First-principles data

At the LDA level, iron monosulfide (FeS) (P-6m2) (at 12 GPa) (remark: not the ground state) shows a calculated Eg of 0.00 eV. Experimentally, FeS (hexagonal troilite, P-62c) at ambient pressure has a band gap of 0.04 eV.
According to mBEEF, ZnGeSe (P3m1) (on the lattice of HgGeSe) has a power reflection coefficient at 589 nm of 52.80 %, a refractive index at a wavelength of 589 nm of 4.677, an extinction coefficient k at 589 nm of 2.723, a refractive index at a wavelength of 193 nm of 0.628 and an extinction coefficient k at 193 nm of 1.956.
At the PBEsol level, Mg6SSeTe4 (P3m1) (+2.25% shear strain between [0001] and [11-20]) shows a hole conductivity effective mass (directional harmonic mean) of 0.551 m₀, a strain energy per atom of 0.497 meV/atom and a shear stress σs of 0.237 GPa.
According to SG4, Ni4Sn3Bi (Cm) has a cell volume per atom of 17.2 Å³/atom.